Formula, Symmetry, Theory, Remark, Result, observed
ZrO2, P42/nmc, mBJ, doubtful, direction-averaged hole mass mh (harmonic mean) 1.566 mₑ, -
B2 FeCo, -, r2SCAN, -, V/N 11.4 A^3/atom, volume = 11.66 Å³/atom (diffraction)